Simulation summary

cubic GeCO4 (F-43m) by DFT (PBE) -> elastic constant C11 171.1 GPa, elastic constant C12 143.1 GPa
delafossite CuRhO2 (R-3m) by DFT (PBEsol) -> lowest optical phonon at the zone centre (negative if imaginary) 135.7 cm⁻¹
trigonal Mg4S3Te (P3m1) by HSE06@PBE -> calculated band gap 2.06 eV
ZrMoN2 (P-6m2) by DFT-LDA -> density of states within about 0.2 eV of the Fermi level 0.412 states/eV per atom, mean Fermi velocity 4.465 10⁵ m/s
cubic Fe (Fm-3m) by DFT-LDA (remark: doubtful) -> elastic constant C44 279.4 GPa, Poisson's ratio (Hill average) 0.257, longitudinal speed of sound in a polycrystal 7.957 km/s, transverse speed of sound in a polycrystal 4.551 km/s, elastic Debye temperature 707.8 K [experimental value: Fe (Im-3m): longitudinal speed of sound 6 km/s, transverse speed of sound 3200 m/s, Debye temperature 467 K (bulk Fe, approximate value); Fe (bcc, Im-3m): Poisson's ratio 0.293]
CuTa (Pm-3m) by EAM (force field) -> volume 14.5 Å³ per atom
GeSi11 (Pmm2), +2% uniaxial strain along [010] by GW (G₀W₀@PBE) -> calculated band gap 0.82 eV
tetragonal W4NS (I-4m2) by PET-MAD-S 1.6 (machine-learned potential) -> lowest optical phonon at the zone centre (negative if imaginary) -114.2 cm⁻¹
tetragonal Fe4STe3 (I4mm), external pressure of 12 GPa by PBE+D3(BJ) -> calculated band gap 0.00 eV
hexagonal LiC6 (P6/mmm), (0001) biaxial strain, ε = +3% by DFT (PBEsol) -> density of states within about 0.2 eV of the Fermi level 0.162 states/eV per atom, energy relative to the unstrained cell 45.06 meV/atom, mean in-plane stress, positive in tension 28.80 GPa
monoclinic MgCo3O4 (P2/m), uniaxial [010] strain of -1.2% by DFT (PBEsol) -> density of states within about 0.4 eV of the Fermi level 0.705 states/eV per atom, largest spin moment on one atom 2.350 μB, energy relative to the unstrained cell 0.760 meV/atom, uniaxial stress, positive in tension -2.501 GPa
InGa5Te6, sheet by PBEsol+D3(BJ) -> electron affinity 3.64 eV
cubic PtS2 (Pa-3) by PW91 -> volume 17.1 Å³ per atom [experimental value: PtS2 (P-3m1): volume 18.26 Å³/atom (diffraction)]
Pt2S2SeTe (Cm), -3% uniaxial strain along [010], other dimensions held by PBE+D3(BJ) -> density of states within about 0.4 eV of the Fermi level 0.257 states/eV per atom, energy relative to the unstrained cell 11.09 meV/atom, uniaxial stress, positive in tension -6.060 GPa
rhombohedral InGa2AlO6 (R3) by SevenNet-0 (machine-learned potential) -> lowest optical phonon at the zone centre (negative if imaginary) 140.8 cm⁻¹
tetragonal LaTeCl (P4/nmm) by PET-OMat-S (machine-learned potential) -> lowest optical phonon at the zone centre (negative if imaginary) 56.80 cm⁻¹
rocksalt TiN (Fm-3m) by r2SCAN meta-GGA -> volume 9.5 Å³ per atom [experimental value: volume 9.51 Å³/atom (diffraction)]
cubic LuGdIn2 (Fm-3m) by r2SCAN meta-GGA -> mean Fermi velocity 5.765 10⁵ m/s, largest spin moment on one atom 7.227 μB
monoclinic CdZn3S3Se (Cm), (001)-plane biaxial strain: +1.6%, cell clamped out of plane by PET-MAD-S 1.6 (machine-learned potential) -> energy relative to the unstrained cell 5.090 meV/atom, mean in-plane stress, positive in tension 2.256 GPa
tetragonal HfTiO4 (I-4m2), uniaxial [001] strain of +2% by RPBE -> volume 13.4 Å³ per atom
fcc Sb (Fm-3m) by DFT-LDA -> density of states within about 0.2 eV of the Fermi level 0.673 states/eV per atom, mean Fermi velocity 14.28 10⁵ m/s
Hf2RuTiO8 (C222) by r2SCAN meta-GGA -> density of states within about 0.4 eV of the Fermi level 0.248 states/eV per atom, spin polarisation near the Fermi level -99.45 %, largest spin moment on one atom 1.153 μB
AlPN2, 2D sheet, ε_biax = -0.8% in plane by DFT (PBE) -> energy relative to the unstrained cell 2.656 meV/atom, mean in-plane stress, positive in tension -2.495 N/m
rhombohedral GaAl4As4Sb (R3m) by DFT (PBEsol) -> volume 23.9 Å³ per atom
monoclinic Ba2LaNbO6 (C2/m) by RPBE -> mean electron effective mass 0.78 electron masses
GaB5N4P2 (Cm) by PBE+D3 (remark: doubtful: it includes the strain energy of another functional's geometry) -> formation energy -0.36 eV per atom
tetragonal Rb2Sn2O5 (P4/mmm), uniaxial [100] strain of +2.4% by SevenNet-0 (machine-learned potential) -> energy relative to the unstrained cell 2.059 meV/atom, uniaxial stress, positive in tension 1.787 GPa
wurtzite AlSb by TPSS -> bulk modulus 52 GPa [experimental value: AlSb (F-43m): bulk modulus 59.4 GPa (300 K)]
monoclinic In2Ga2SiO8 (C2/m) by DFT (PBE) -> formation energy -1.86 eV per atom
tetragonal Ti5Co11 (P4mm) by PET-OMat-S (machine-learned potential) -> formation energy -0.23 eV per atom
monoclinic MnCoGe2O6 (C2/c) by r2SCAN meta-GGA -> net magnetic moment 0.80 μB per atom
tetragonal MnPdNi6 (P4/mmm) by DFT (PBE) -> volume 11.8 Å³ per atom